Calculated properties

When AlGeTe3 (P-31m) is calculated with r2SCAN+rVV10, the calculated bandgap energy is 1.35 eV.
We ran HSE06 on Mg2Cd5STe6 (Cm) and found that its calculated bandgap energy is 1.76 eV.
We ran LAK on cubic Cr4TaTi (F-43m, cubic) and found that its calculated bandgap energy is 0.00 eV.
We ran AM05 on tetragonal Pt3RhSr2Si4 (P-4m2, tetragonal) and found that its calculated bandgap energy is 0.00 eV.
When rhombohedral Cr3N2 (R-3c, rhombohedral) is calculated with HSE06, the calculated bandgap energy is 0.00 eV.
When monoclinic NiCo2Fe3Mn6 (Cm, monoclinic) is calculated with HSE06, the calculated bandgap energy is 0.00 eV.
When tetragonal AgRaSF (P4/nmm, tetragonal) (+3% uniaxial strain along [001]) is calculated with HSE06, the calculated bandgap energy is 2.23 eV.
When triclinic C22H24S2 (P-1, triclinic) (at 1 GPa) is calculated with Hartree-Fock, the calculated bandgap energy is 8.49 eV.
Measurements on N2 (Pa-3) find an optical gap of 8.5 eV (film, 6 K, VUV absorption). When orthorhombic N (Immm, orthorhombic) (at 4.5 GPa) is calculated with HSE06+D3, the calculated bandgap energy is 8.59 eV.
When Ba2BiPbS6 (P4/mmm) is calculated with PBEsol, the calculated bandgap energy is 0.00 eV.
We ran HSE06 on monoclinic Mo6WTa2 (C2/m, monoclinic) (+2% uniaxial strain along [001]) and found that its calculated bandgap energy is 0.00 eV.
We ran LDA on Sc8In2AlGa (Imm2) and found that its calculated bandgap energy is 0.00 eV.